Task: estimate the hybrid DFT (HSE06) result for ZrNiGa (space group P63/mmc).
Answer: computed VBM–CBM gap 0.00 eV

Task: estimate the DFT (LDA) result for Ti₃Au (space group P4/mmm) (cell parameters taken from Zr₃Au).
Answer: computed VBM–CBM gap 0.00 eV
Measurements on unstrained Ti3Au (A15, Pm-3n) find a band gap of 0 eV (a metal, no gap).

Q: What does DFT (r2SCAN) give for Ga₃AlN₃P (space group Pm)?
A: The computed VBM–CBM gap is 0.27 eV.

Q: What does vdW-DF-cx give for Sc₆Ga₂N (space group Fm3̄m)?
A: The computed VBM–CBM gap is 0.00 eV.

Task: estimate the r²SCAN+rVV10 result for Nb3Ir (space group Pm-3n).
Answer: computed VBM–CBM gap 0.00 eV
Measurements on it find a band gap of 0 eV (a metal, no gap).

Q: What does hybrid DFT (HSE06) give for cubic perovskite BaZrO₃?
A: The computed VBM–CBM gap is 4.72 eV.
Measurements on it find a band gap of 5.0 eV (perovskite, powder, optical spectroscopy).

Task: estimate the r²SCAN-L result for Ge₃S₄Te₂ (space group P3m1) (-0.5% equibiaxial strain in (0001)).
Answer: computed VBM–CBM gap 0.00 eV

Q: What does DFT (r2SCAN) give for ε-Fe₃Ge (parallel spin alignment)?
A: The computed VBM–CBM gap is 0.00 eV.

Q: What does hybrid DFT (HSE06) give for Mg₅HgS₄Se₂ (space group P3m1) (-3% equibiaxial strain in (112̄0))?
A: The computed VBM–CBM gap is 2.18 eV.

Task: estimate the HISS result for Cd₃Be₂STe₄ (space group Cm) (+4.5% [010]/[100] shear strain).
Answer: computed VBM–CBM gap 2.31 eV

Task: estimate the DFT (LDA) result for Sc4Hf2TlIn (space group P4/mmm) (+1.5% biaxial strain in the (001) plane).
Answer: computed VBM–CBM gap 0.00 eV

Task: estimate the DFT-PBEsol result for Ca5Ir3S12 (space group P-62m) (+0.8% uniaxial strain along [1-100]).
Answer: computed VBM–CBM gap 0.00 eV